crystal, symmetry, expt., method, remark, formation energy [eV/atom]
ZnPbTe₂, "R3̄m, rhombohedral", -, GGA-PBE, -, -0.3
Hf2ZrCN2, Imm2, -, PET-OMAD-S (machine-learned potential), -, -1.7
RuNi, "P4/mmm, tetragonal", -, r²SCAN, -, 0.2
Hf6ReGa2, P-62m, -, GGA-PBEsol, -, -0.3
ilmenite CdTiO3, R-3, "formation enthalpy = -1231 kJ/mol (298 K, Barin's thermochemical tables)", GGA-PBEsol, -, -2.3
CdSnO₂, "P4mm, tetragonal", -, SCAN, doubtful: it includes the strain energy of another functional's geometry, -1.1
CdSi₂, "R3̄m, rhombohedral", -, MACE-MPA-0 (machine-learned potential), -, 0.3
Y₂Se₂Te, "I4̄m2, tetragonal", -, GGA-PBE, -, -1.5